Computed values

According to PET-MAD-S 1.6 (machine-learned potential), AgCu₂Au [#156] ((10-10) biaxial strain, ε = -2.4%) has an elastic strain energy of 9.178 meV atom⁻¹ and a mean in-plane stress σ∥ (positive = tensile) of -4.187 GPa.
According to DFT (PBEsol), FePb₂TaO₆ [#51] (remark: not the ground state) has a net magnetic moment μ of 0.43 μB per atom.
At the HSE06@PBE level, CaF2 [Pmc21] shows a computed minimum direct band gap of 8.976 eV. When CaF2 (Fm-3m) is measured, the smallest direct gap is 12.1 eV (far-UV reflectance).
At the DFT-LDA level, ZrSSe [P3m1] (on the lattice of SnSSe) shows a computed bandgap energy of 0.48 eV. In experiments on ZrSSe (P-3m1), the band gap is 1.46 eV (single crystal, n-type, approximate).
According to HSE06@PBE, In3GaAl2N6 [P3m1] (+1.2% biaxial strain in the (11-20) plane) has a computed bandgap energy of 1.49 eV.
At the DFT (PBEsol) level, Cd₂MnZnS₄ [#8] shows a net magnetic moment μ of 0.62 μB per atom.
According to DFT (PBE), Co₃Pd₂Ni₃ [#6] ((001) biaxial strain, ε = -2%) has a length of lattice vector a of 4.396 Å, a b-axis length of 2.550 Å, a c lattice constant of 8.480 Å, a ρ of 9.883 g/cm³, an average nearest-neighbor distance ⟨dNN⟩ of 2.497 Å and a d_min(Ni–first shell) of 2.448 Å.
According to DFT (PBE), rhombohedral aluminium carbide ([1-100] axis strained uniaxially by +1.2%) has a computed bandgap energy of 1.23 eV. Experimentally, unstrained Al4C3 (R-3m) has a band gap of 3.0 eV (approximate value).
At the SCAN level, MnPdNi₂ [#139] shows a net magnetic moment μ of 1.38 μB per atom.
At the DFT (PBE) level, EuSnN₂ [#156] shows a cell volume per atom of 18.4 Å³ per atom.
At the PET-OMAD-S+D3(BJ) (machine-learned potential) level, HfZrSe4 [P-3m1] (-1% biaxial strain in the (0001) plane) shows a lowest optical-branch frequency at the BZ center (negative for an imaginary mode) of 36.54 cm-1.
According to PET-OMat-S (machine-learned potential), ordered In₀.₂₅Al₀.₇₅N [#156] (P = 6 GPa) has a cell volume per atom of 11.5 Å³ per atom.